Calculated properties

ScAlAs2 (#160) by DFT (PBE) => crystal density 3.527 g/cm³, mean nearest-neighbour (NN) spacing 2.527 angstrom, cell length a 4.138 angstrom, cell parameter along the c axis 21.12 angstrom, average As-site bond length (4 nearest neighbors) 2.572 angstrom
W6ZnSiSe6 (#174) by DFT (PBE) => crystal density 10.11 g/cm³, mean nearest-neighbour (NN) spacing 2.677 angstrom, cell length a 8.299 angstrom, cell parameter along the c axis 4.600 angstrom, average Zn-site bond length (12 nearest neighbors) 3.209 angstrom
vanadium nitride (#194), biaxial ε∥ = +1.5%, (0001) plane by DFT (PBE) => cell length a 2.792 angstrom, cell parameter along the c axis 10.53 angstrom, crystal density 6.066 g/cm³, mean nearest-neighbour (NN) spacing 2.078 angstrom, distance from vanadium to the closest atom in its first coordination shell 2.075 angstrom, largest V–ligand distance in the first coordination shell 2.088 angstrom [experiment: unstrained VN (rocksalt, Fm-3m): density 6.04 g/cm³ (X-ray density)]
Hf2Ir3Pt3B2 (#99) by MACE-MPA-0 (machine-learned potential) => formation energy from the elements -0.59 eV/atom
HfNb4C5 (R-3m) by r2SCAN meta-GGA (remark: doubtful: it includes the strain energy of another functional's geometry) => formation energy from the elements -0.79 eV/atom
Rb2AgInBr6 (Fm-3m), -2.4% biaxial strain in the (001) plane by PET-OMat-S (machine-learned potential) => total energy per atom referenced to zero strain 5.292 meV atom⁻¹, mean in-plane stress σ∥ (positive = tensile) -1.102 GPa
LiTaO3 (Cmcm) by DFT (PBEsol) => calculated energy gap 3.65 eV [experiment: LiTaO3 (near-stoichiometric ferroelectric LiTaO3, R3c): optical gap 4.7 eV (UV-visible-NIR absorption)]
ordered Sn0.75Ge0.25O2 (#47), strained +2.25% in shear between [001] and [010] by PET-OMat-S (machine-learned potential) => total energy per atom referenced to zero strain 0.662 meV atom⁻¹, shearing stress 0.891 GPa
wurtzite gallium nitride by optB88-vdW => lowest zone-center optical phonon frequency (negative if imaginary) 131.5 cm-1
TiTa2NbC4 (#12), uniaxial strain ε = +2% along [100] by r2SCAN meta-GGA => largest C–ligand distance in the first coordination shell 2.250 angstrom, mean ε_trans -0.445 %
ordered Si0.5Ge0.5C7 (#44), biaxial ε∥ = -1.5%, (001) plane by DFT (PBE) => cell length a 5.293 angstrom, lattice parameter b 5.373 angstrom, cell parameter along the c axis 7.805 angstrom, crystal density 4.023 g/cm³, mean nearest-neighbour (NN) spacing 1.590 angstrom, distance from carbon to the closest atom in its first coordination shell 1.509 angstrom
In3PAs2 (#156), uniaxial ε_[0001] = +2%, ε⊥ = 0 by TPSS => calculated energy gap 0.00 eV [experiment: unstrained In3PAs2 (alloy, F-43m): band gap 0.7 eV (0 K, transmission edge and photoluminescence)]
ordered Ni3Ge0.5Si0.5 (#123), biaxial ε∥ = -3%, (001) plane by DFT (PBE) (remark: doubtful) => N(E) within ~0.2 eV of EF 0.449 states/eV per atom
Sn5Ge3Si4 (P3m1), -3% uniaxial strain along [1-100] by PET-OMat-S (machine-learned potential) => total energy per atom referenced to zero strain 6.244 meV atom⁻¹, stress along the uniaxial loading direction (positive for tension) -2.386 GPa
GaS (P63mc) by PBEsol+D3(BJ) => mh* (harmonic average over directions) 0.373 m_e
Na6MnO4 (#186) by DFT (PBE) => calculated energy gap 0.00 eV